Calculated properties

Sc2GaGeO2 (P4/mmm), (101) surface by PBEsol => electron work function 3.99 eV
Ti3O (R-3c) by r2SCAN => magnetic moment per atom 0.00 μ_B/atom
TiRe2O6 (#162) by r2SCAN => crystal density 9.23 g/cm^3, formation energy ΔE_cp relative to the most competing phases 49 meV per atom, energy of cohesion 6.25 eV atom⁻¹
SbBO4 (#141) by r2SCAN => crystal density 6.06 g/cm^3, formation energy ΔE_cp relative to the most competing phases 91 meV per atom, energy of cohesion 5.14 eV atom⁻¹
K2Be2Si3O9 (P21/c) by r2SCAN => shear elastic modulus 50 GPa, Young modulus 124 GPa
CaYCu2Sn2 (#156) by r2SCAN => magnetic moment per atom 0.00 μ_B/atom
Hf3Ru3SiAs2 (#189) by r2SCAN => magnetic moment per atom 0.00 μ_B/atom
Ag3Au3Nb2Te8 (R3m), temperature: 300, bands: hse06, carriers: holes, doping: 19 by AMSET without the carriers' screening of phonons (r2SCAN's bands fitted to HSE06's, with spin-orbit coupling) => AMSET-calculated hole mobility μ_h at 300 K 219 cm² V⁻¹ s⁻¹, hole drift mobility along the second-best axis at T = 300 K from AMSET 223 cm² V⁻¹ s⁻¹, ratio of POP to total scattering rate for holes in the pristine crystal at T = 300 K 90 %, Fröhlich scattering rate for holes in the pristine material at 300 K 17.2 per ps, AMSET-calculated mobility at 300 K for a hole concentration of 10¹⁹ cm⁻³ 112 cm² V⁻¹ s⁻¹, AMSET electrical conductivity at 300 K for a hole concentration of 10¹⁹ cm⁻³ 179 S/cm
CuGeF6 (#2), temperature: 300 by HSE06 (remark: without scattering by spins) => HSE06 BTE lattice thermal conductivity κ_L in the best-conducting direction at 300 K 4.81 W/m·K, HSE06-BTE average κ_lat at 300 K with no isotope scattering 3.60 W/m·K, κ_lat (a axis, 300 K, HSE06 BTE) 3.22 W/m·K, κ_L along b at 300 K (BTE, HSE06) 3.50 W/m·K, phonon thermal conductivity along c at 300 K from Boltzmann transport calculations with the HSE06 hybrid functional 4.79 W/m·K
Hg2Ta3Se6 (#160) by r2SCAN+rVV10 (remark: the magnetic order is undecided) => maximum magnetic moment on an individual atom 0.39 Bohr magnetons, magnetic polarization J 0.10 T, absolute spin polarisation at the Fermi level 32 %, ferromagnetic stabilization energy relative to the lowest competing magnetic order 2 meV per magnetic atom
In4AsP3 (#215) by HSE06 => calculated smallest direct gap 1.15 eV
CsHgBSe3 (#63) by HSEsol => magnetic moment per atom 0.00 μ_B/atom
RbTlCu2Ge2S6 (#103) by HSE06 => calculated smallest direct gap 2.89 eV, crystal density 4.01 g/cm^3, formation energy ΔE_cp relative to the most competing phases 37 meV per atom
Ag2InGaTe4 (#121) by HSE06+D3 => magnetic moment per atom 0.00 μ_B/atom
TeSe (#12) by r2SCAN+rVV10 => bulk modulus 48 GPa
La4Mg2N4S (#164) by r2SCAN+rVV10 => lowest of the three principal plasma energies 0.23 eV, plasma frequency anisotropy ω_p,mid/ω_p,max along the principal axes 1, planar-surface α_s 58 %, light transmittance τ_v of a layer of thickness 200 nm under daylight illumination 22 %, Q_LSP (−ε′/ε″) at 555 nm 0.00, reflectivity at 555 nm 10 %
NaNb2CS2 (#194), spin-orbit: if heavy by isotropic Eliashberg theory in r2SCAN => r2SCAN-based isotropic Migdal–Eliashberg critical temperature corrected for spin-orbit interaction where applicable 3.0 K
δ-GeS2(112) surface by r2SCAN+rVV10 => surface energy σ 0.51 J m⁻²
Mg4CdS5 (#119) by r2SCAN => bulk modulus 60 GPa
MnSiN2 (#122) by r2SCAN => calculated band gap E_g 2.32 eV [experiment: MnSiN2 (Pna21): band gap 3.5 eV (powder, diffuse reflectance)]
K2Au3S2I (R-3m) by r2SCAN => bulk modulus 13 GPa
LiBa3CeMgCd4As7 (#6) by r2SCAN => magnetic moment per atom 0.00 μ_B/atom
Cu3Sn2Ge3P6 (#217), temperature: 600, bands: hse06, carriers: electrons, doping: 19 by AMSET without the carriers' screening of phonons (r2SCAN's bands fitted to HSE06's, with spin-orbit coupling) => AMSET-predicted Seebeck coefficient α at 600 K for 10¹⁹ cm⁻³ electron doping -413 μV/K, peak n-type thermoelectric power factor S²σ at 600 K from AMSET 137.1 μW/(cm K²), n-type PF_max at 600 K (AMSET, best axis) 137.1 μW/(cm K²), n-type power factor anisotropy at 600 K (AMSET, best-axis peak over worst-axis value at the same doping) 1.0, peak n-type ZT at 600 K with an assumed lattice thermal conductivity 2.86
Ho2O2(SO4) (#15) by r2SCAN => shear elastic modulus 55 GPa, Young modulus 147 GPa